Computed values

- NbRu2Al [P4/mmm], (110) surface, 4.4 Å film: PBE electronic density of states near the Fermi level (within about 0.2 eV) 0.994 states/eV per atom
- Pb₃SnGe₄Si₄ [P1, #1]: PBE electronic density of states near the Fermi level (within about 0.4 eV) 0.269 states/eV per atom
- ordered InP₀.₈Sb₀.₂ (112̄0) [R3m, #160], 4.2 Å film: PBEsol specific surface energy 0.47 J/m2
- In₆AsSb₅ [P3m1, #156]: r²SCAN formation energy per atom -0.25 eV/atom
- ordered Mg₀.₂Zn₀.₈O [R3m, #160], neutral Zn vacancy defect (site 2 of 4), 30-atom cell: rSCAN total magnetic moment per cell 1.932 μB, largest local magnetic moment (spin contribution) 0.250 μB
- monoclinic sodium hydroxide [P2₁/m, #11], substitutional F on the O site, under +0.75% of biaxial strain in the (010) plane, 25% F: PBEsol total magnetic moment per cell 1 μB, largest local magnetic moment (spin contribution) 0.248 μB
- Sn2S3Se [P3m1], V substituting for Sn (next to 3 S and 3 Se), 1 in 8: PBE+D3(BJ) (remark: doubtful: the moment doesn't fit the electron count, so bands are partly filled on this k-mesh) calculated electronic gap between occupied and empty levels 0.000 eV
- ordered In₀.₂₅Ga₀.₇₅As [R3m, #160], substitutional Fe on the Ga site (site 2 of 3), 1 in 12: r²SCAN (remark: doubtful: the moment doesn't fit the electron count, so bands are partly filled on this k-mesh) total magnetic moment per cell 4.895 μB, largest local magnetic moment (spin contribution) 3.578 μB
- CuPt-ordered InSb₀.₅As₀.₅ (112̄0), 6.7 Å film: HSE06 calculated band-gap energy 0.74 eV; vs lab value: InSb0.5As0.5 (alloy, zinc blende, F-43m): band gap 0.11 eV (film, 5 K, magneto-infrared transmission)
- Sb₂AsPO₈, sheet: HSE06@PBE (remark: doubtful) EA 2.37 eV
- ordered W₀.₅Mo₀.₅O₃ [Pmn2₁, #31]: LDA (remark: doubtful: it includes the strain energy of another functional's geometry) formation energy per atom -2.29 eV/atom
- Ag2Bi2TeSCl4 [Amm2]: PBEsol electron effective mass m* 0.32 m_0
- marcasite-type osmium diphosphide (010) [Pnnm, #58], 14.7 Å film: HSE06 ionization potential (IP) 5.91 eV
- TiTa2NbC4 [R3m], (11-20) surface, 6.3 Å film: PBE ⟨dNN⟩ 2.106 angstrom, separation of the film's two opposite outermost atomic planes 4.762 angstrom, separation of the closest pair of atoms 2.040 angstrom
- Ni₂V, (001) film, about 8 Å thick: PBEsol electronic density of states near the Fermi level (within about 0.2 eV) 1.411 states/eV per atom
- AlInPSb [R3m, #160]: r²SCAN length of lattice vector a 4.275 angstrom, lattice parameter c 20.82 angstrom
- MoW₂S₆ [Cm, #8], neutral antisite W on the S sublattice (site 2 of 6), 36-atom cell, from the pure elements: MACE-MPA-0 (machine-learned potential) (remark: doubtful: it includes the strain energy of another functional's geometry) energy of formation 5.61 eV
- Si2CGe [R3m], (11-20) surface, 3.4 Å film: PBEsol EA 4.23 eV
- SnZrHfSe₆ [P3m1, #156], substitutional Sc on the Zr site, 1 in 4: PBE+D3(BJ) length of lattice vector a 3.768 angstrom, lattice parameter c 18.00 angstrom, average bond length at the dopant site (6 nearest neighbors) 2.690 angstrom, per-atom volume change ΔV/V0 -0.979 %
- ZrHfSc₂Y₂O₁₀ [Cm, #8]: HSE06 calculated band-gap energy 6.19 eV
- α-germanium telluride, neutral Ge vacancy defect, under -1.5% of biaxial strain in the (0001) plane, 32-atom cell: PBEsol mean outward displacement of first-shell atoms from the defect site -0.010 angstrom, greatest distance moved by any host atom 0.134 angstrom
- SnSb₂Te₄ [R3̄m, #166], sheet, 1 layer: rev-vdW-DF2 electron effective mass m* 0.10 m_0
- CuMg (110) [P4mm, #99], 8.8 Å film: r²SCAN vacuum work function 3.91 eV
- Sn₂MgGeO₄ [Pm, #6], sheet, 2 layers: LDA (remark: doubtful) EA 3.04 eV
- Ba4Se3S5 [P1]: MACE-MPA-0+D3(BJ) (machine-learned potential) formation energy per atom -1.49 eV/atom
- Re₂N (101̄0) [P6₃/mmc, #194], 9.8 Å film: PBE vacuum work function 5.45 eV
- HgZnS2 [P3m1], (11-20) surface, 7.9 Å film: PET-OMat-S (machine-learned potential) specific surface energy 0.17 J/m2
- TiVZrHfO₈ [Cmm2, #35]: PET-OMat-S (machine-learned potential) atomic volume 11.7 Å3/atom
- Ti₂ZrN₃ (001) [Immm, #71], 18.6 Å film: PBE electronic density of states near the Fermi level (within about 0.2 eV) 0.439 states/eV per atom
- BiSbSe₃ [R3m, #160]: PBE+D3(BJ) formation energy per atom -0.33 eV/atom
- Pd₂LaSb₂ (100) [P4/nmm, #129], 9.3 Å film: r²SCAN vacuum work function 4.20 eV
- rhombohedral antimony (101̄1) [R3̄m, #166], 3.6 Å film: PBE calculated minimum direct energy gap 0.252 eV